Calculations on MgZn2O3 (P3m1) (-1.2% biaxial strain in the (0001) plane) with PET-MAD-S 1.6 (machine-learned potential) yield a strain energy Es of 2.387 meV atom⁻¹ and a mean in-plane normal stress in the tension-positive convention of -2.726 GPa.
With GGA-PBEsol, we obtain for murashkoite (FeP) ([010], [001] shear strain component = +1.12%) (remark: doubtful) a DOS within ~0.2 eV of EF of 0.267 states/eV per atom.
Calculations on a two-dimensional structure of Al2BN3 (under an in-plane biaxial strain of -2%) with GGA-PBEsol yield an electron affinity of 1.97 eV.
Calculations on TiSnO2Se (No. 25) (5 GPa) with optB88-vdW (remark: doubtful: it relaxed to a cell whose proportions differ from the given one's by over 8%) yield a V/N of 16.5 Å³ per atom.
With bond-order (force field), we obtain for wurtzite ZnTe (No. 186) (+2.4% (0001) biaxial strain) a V/N of 28.2 Å³ per atom. In the lab, unstrained ZnTe (P63mc) shows a volume of 27.59 Å³/atom (diffraction).
Calculations on SnTiPb2O6 (No. 38) ([001], [010] shear strain component = +2.25%) with GGA-PBE yield an electron band mass of 0.42 m_e.
Calculations on InGa2As3 (Imm2) with GFN1-xTB (tight binding) (remark: without LO-TO splitting) yield a highest phonon wavenumber at q = 0 (without LO–TO splitting) of 253 1/cm.
With rev-vdW-DF2, we obtain for CdTeMoO6 (No. 113) (-1.2% (001) biaxial strain) an a of 5.237 Å, a c-axis length of 9.138 Å, a mass per unit volume of 5.724 g/cm3, an average distance from each atom to its closest neighbor of 1.879 Å, a d_min(Mo–first shell) of 1.731 Å and a distance from Mo to its farthest first-shell neighbor of 1.862 Å. In experiments on unstrained CdTeMoO6 (tetragonal, P-421m), a = 5.286 Å and the density is 5.59 g/cm³ (directly measured density).